DFT results

With DFT (r2SCAN), we obtain for BeO (beryllium monoxide) [P42/mnm] a bulk modulus B of 213 GPa. In experiments on BeO (P63mc), the bulk modulus is 228 GPa.
Calculations on Fe5Pt3 [Cmmm] with DFT (PBEsol) yield a bulk modulus B of 212 GPa.
With r2SCAN+U, we obtain for CaZn3Fe8O16 [I-42d] a bulk modulus B of 176 GPa.
With DFT (r2SCAN), we obtain for Ti5Mn4Al [P4/m] a bulk modulus B of 68 GPa.
Calculations on Ta3Mn3C [I41md] with DFT (r2SCAN) yield a bulk modulus B of 162 GPa.
With DFT (r2SCAN), we obtain for B2O3 (diboron trioxide) [Cmc21] a bulk modulus B of 160 GPa. Experiment gives B2O3 (amorphous, glass) a bulk modulus of 14.2 GPa (ultrasonic).
With DFT (r2SCAN), we obtain for AlPO4-34 [R-3] a bulk modulus B of 51 GPa. As measured, AlPO4 (berlinite, P3121) has a bulk modulus of 36 GPa (single crystal, isothermal, pressure derivative assumed 4, static compression).
Calculations on YRhHgZn3 [R3m] with DFT (r2SCAN) yield a bulk modulus B of 112 GPa.
With r2SCAN+rVV10, we obtain for BaZrSe2S [Pnma] a bulk modulus B of 54 GPa.
With DFT (r2SCAN), we obtain for Bi2UO6 (bismuth uranate) [P21/c] a bulk modulus B of 67 GPa.
With DFT (PBEsol), we obtain for Fe3TiN4 [I-42m] a bulk modulus B of 268 GPa.
Calculations on PdTe2 (palladium ditelluride) [R-3m] with DFT (r2SCAN) yield a bulk modulus B of 41 GPa. In the lab, PdTe2 (trigonal layered CdI2-type, P-3m1) shows a bulk modulus of 62.9 GPa (powder, 300 K, high-pressure XRD).
With DFT (r2SCAN), we obtain for Mo2Re2H3 [P3m1] a bulk modulus B of 278 GPa.
With DFT (r2SCAN), we obtain for Ti2CN [R-3m] a bulk modulus B of 281 GPa.
With DFT (r2SCAN), we obtain for KOsO3 [R-3] a bulk modulus B of 84 GPa.
With r2SCAN+U, we obtain for Li3AlCrO5 [Pna21] a bulk modulus B of 85 GPa.
With DFT (r2SCAN), we obtain for TiCoPd2 [P4/mmm] a bulk modulus B of 186 GPa.
With DFT (r2SCAN), we obtain for cubic dicalcium silicide a bulk modulus B of 39 GPa.
With DFT (PBEsol), we obtain for Fe2CoRhAl4 [R-3m] a bulk modulus B of 198 GPa.
Calculations on BaCuRuO5 [P42/mmc] with DFT (r2SCAN) yield a bulk modulus B of 105 GPa.
Calculations on Cr2Nb8O7 [I4/mmm] with DFT (r2SCAN) yield a bulk modulus B of 249 GPa.
With DFT (r2SCAN), we obtain for Pd8Te [I4/mmm] a bulk modulus B of 170 GPa.
With r2SCAN+rVV10, we obtain for ZrSn2O4 [I4/mmm] a bulk modulus B of 75 GPa.
Calculations on NiV2Cl6 [C2/m] with r2SCAN+U yield a bulk modulus B of 18 GPa.
Calculations on Ce2ReOs3 [P63/mmc] with DFT (r2SCAN) yield a bulk modulus B of 215 GPa.
With DFT (r2SCAN), we obtain for MgB12H10 [Imma] a bulk modulus B of 18 GPa.
Calculations on Ca2FeGaO5 [Ima2] with DFT (r2SCAN) yield a bulk modulus B of 139 GPa.
With r2SCAN+U, we obtain for VMoO5 (vanadyl molybdate) [P4/n] a bulk modulus B of 27 GPa.
With r2SCAN+D4, we obtain for Bi2GeSb2Te4 [P-3m1] a bulk modulus B of 32 GPa.
With DFT (r2SCAN), we obtain for MoMn3C2 [P-3m1] a bulk modulus B of 113 GPa.
Calculations on MgReN3 [Cmme] with DFT (r2SCAN) yield a bulk modulus B of 105 GPa.
Calculations on Ti3BC2 [Cmcm] with DFT (r2SCAN) yield a bulk modulus B of 234 GPa.